Calculated properties

δ-TiN, at 10 GPa
functional: PBE
volume: 9 Å³/atom
expt.: TiN (Fm-3m) at ambient pressure: volume = 9.49 Å³/atom (diffraction)

Ti2ZrN3 (I4/mmm)
functional: PET-OMAD-S (machine-learned potential)
volume: 10 Å³/atom

AlCuPt (P3m1)
functional: PBEsol
volume: 14 Å³/atom

A15 IrNb3
functional: PBEsol
volume: 17 Å³/atom
expt.: volume = 16.89 Å³/atom (diffraction)

W3Ni (Pm-3m)
functional: TPSS
volume: 15 Å³/atom

rutile SnO2 (P4_2/mnm), -1% uniaxial strain along [001]
functional: PET-MAD-S 1.6 (machine-learned potential)
volume: 12 Å³/atom
expt.: unstrained SnO2 (P42/mnm): volume = 11.91 Å³/atom (diffraction)

Na4H3Cl (Pm-3m)
functional: PET-OMAD-S (machine-learned potential)
volume: 17 Å³/atom

AlB3As4 (P-43m)
functional: revTPSS
volume: 16 Å³/atom

ordered Ga0.5Al0.5P (P-4m2)
functional: r²SCAN
volume: 20 Å³/atom

ZnCdSeTe (R3m)
functional: PET-OMAD-S (machine-learned potential)
volume: 28 Å³/atom

NiZr2 (I4/mcm)
functional: LDA
volume: 17 Å³/atom
expt.: volume = 18.32 Å³/atom (diffraction)

InCuAg2 (I-4m2)
functional: PBEsol
volume: 16 Å³/atom

Al2CaSi2 (P-3m1)
functional: PET-OMAD-S (machine-learned potential)
volume: 21 Å³/atom
expt.: volume = 21.11 Å³/atom (diffraction)

A15 Nb3Sb, -1.2% uniaxial strain along [001]
functional: PBE
volume: 19 Å³/atom
expt.: unstrained Nb3Sb (Pm-3n): volume = 18.24 Å³/atom (diffraction)

W2Ta (I4/mmm)
functional: LDA
volume: 16 Å³/atom

face-centered cubic Pt
functional: PBE
volume: 16 Å³/atom
expt.: volume = 15.08 Å³/atom (diffraction)

rock-salt RbBr (Fm-3m)
functional: PBE
volume: 43 Å³/atom
expt.: volume = 40.65 Å³/atom (diffraction)

ordered In0.5Ga0.5N (P-4m2), +2.4% uniaxial strain along [001]
functional: SevenNet-0 (machine-learned potential)
volume: 14 Å³/atom

Al2BAs3 (I-4m2), -0.5% biaxial strain in the (110) plane
functional: PBEsol+D3(BJ)
volume: 19 Å³/atom

B2 AlRu (Pm-3m)
functional: RPBE
volume: 14 Å³/atom
expt.: volume = 13.39 Å³/atom (diffraction)

TaTiRu2 (P4/mmm)
functional: PBEsol
volume: 15 Å³/atom

chalcopyrite Ga0.5Al0.5N
functional: LDA
volume: 11 Å³/atom

PbFCl-type CaFCl, at 2 GPa
functional: PBEsol
volume: 16 Å³/atom
expt.: CaFCl (P4/nmm) at ambient pressure: volume = 17.23 Å³/atom (diffraction)

antifluorite Na2S
functional: PET-OMat-S (machine-learned potential)
volume: 24 Å³/atom
expt.: volume = 23.39 Å³/atom (diffraction)